MS1 run on LaHfSbO6 (space group P312), +1% biaxial strain in the (11-20) plane, other dimensions held finished: calculated minimum direct band gap = 3.878 eV
DD-r²SCANH run on C4H9NO4Se (space group Pc), +1.6% biaxial strain in the (001) plane finished: calculated minimum direct band gap = 7.405 eV
rVV10 run on triclinic C4H12F4O2Se2Pb2 (space group P-1), at 4.5 GPa finished: calculated minimum direct band gap = 3.508 eV
PBEsol run on tetragonal BST50 (space group P4mm), +1.6% biaxial strain in the (001) plane finished: calculated minimum direct band gap = 2.008 eV [experiment: BaSrTi2O6 (alloy, Pm-3m): smallest direct gap 3.96 eV (film, optical transmittance)]
rVV10 run on CO2 (space group Pa-3), at 1.5 GPa finished: calculated minimum direct band gap = 6.581 eV
r²SCAN0 run on NaLuTe2 (space group R-3m) finished: calculated minimum direct band gap = 4.184 eV
vdW-DF-cx run on ilmenite zinc metastannate finished: calculated minimum direct band gap = 1.639 eV [experiment: optical gap 3.7 eV (at an unstated temperature, by optical absorption)]
HSE06 run on monoclinic Cu2CdSnSeTe3 (space group Cm), -3% uniaxial strain along [100], other dimensions held finished: calculated minimum direct band gap = 0.614 eV
HSE12s run on ZnBAsO5 (space group P3121) finished: calculated minimum direct band gap = 4.258 eV
HSE06 run on orthorhombic Cd2AsN3 (space group Cmc2_1) finished: calculated minimum direct band gap = 2.068 eV
PBEsol run on rhombohedral Sr4P2ClI (space group R-3m) finished: calculated minimum direct band gap = 1.496 eV
HSE06 run on Pb2BiNbO6 (space group P-1), on the lattice of Ba2BiNbO6 finished: calculated minimum direct band gap = 2.883 eV
LDA (VWN) run on rutile SnO2 (space group P42/mnm) finished: calculated minimum direct band gap = 0.952 eV [experiment: band gap 3.47 eV (298 K)]
HSE06+D3(BJ) run on C6H4S4 (space group P21/c), at 3 GPa finished: calculated minimum direct band gap = 1.868 eV
M06-SX run on trigonal Mg3Cd2ZnS6 (space group P3m1) finished: calculated minimum direct band gap = 2.982 eV
PBEsol run on 6H-Ba3SrTa2O9, +0.8% biaxial strain in the (0001) plane finished: calculated minimum direct band gap = 4.129 eV